Computed values

DFT-HSE06 gives ordered Cs₁.₂₅Rb₀.₇₅Pt (Pm) a calculated smallest direct gap of 2.44 eV.
DD-r2SCANH with spin-orbit coupling predicts that LiNa₃O₁₆Re₄ (P-1) has a difference between the lowest direct and fundamental band gaps (E_dir − Eg) in DD-r2SCANH of 0.09 eV.
r2SCANh gives CaH₅La (R3m) a calculated band-gap energy of 1.47 eV.
DFT-r2SCAN gives BeGa₂Ni (P4mm) a mean atomic volume of 12.7 Å³ per atom.
DFT-PBE gives B₄GaV₃ (P-6m2) a mean atomic volume of 9.7 Å³ per atom.
DFT-r2SCAN predicts that BTiV (P-62m) has a density of 5.23 g/cm3, an energy above the lowest-energy combination of other phases of 104 meV/atom, a cohesive energy Ec of 5.72 eV atom⁻¹ and a density of states at the Fermi level of 0.51 per eV per atom.
DFT-r2SCAN predicts that TaNi4Si2 (P42/mnm) has a formation energy per atom of -0.48 eV atom⁻¹.
DFT-r2SCAN predicts that Co₂Ni₂P (P4/nmm) has a mean atomic volume of 11.2 Å³ per atom.
DFT-r2SCAN predicts that KNb₂O₆Rb (P4mm) has a mean atomic volume of 13.4 Å³ per atom.
HSEsol gives Rb2PdBr5 (P4/mmm) a mean atomic volume of 34.4 Å³ per atom.
DFT-r2SCAN gives CeB2C (R-3m) a largest site-resolved magnetic moment of 0.61 μB, a volume magnetization μ0M of 0.00 T, an abs(P(EF)) of 0.0 % and an energy change from FM to the most stable non-FM ordering of -10 meV per magnetic atom.
r2SCAN+D4 gives SbCH3Cl2 (P21/m) a calculated band-gap energy of 3.10 eV.
r2SCAN+rVV10 gives Pd₃Te₃Y₂ (Imm2) a net spin moment of 0.00 μB per atom.
r2SCAN+D4 predicts that F₃HSi (P2₁/c) has a calculated smallest direct gap of 8.87 eV.
DFT-r2SCAN gives AlH₄K (P3₂21) a mean atomic volume of 20.0 Å³ per atom. When AlH4K (I41/a) is measured, the volume is 15.62 Å³/atom (diffraction).
r2SCAN+U predicts that layered LiVO2 (R-3m) has a shear modulus of 82 GPa and an elastic modulus of 203 GPa.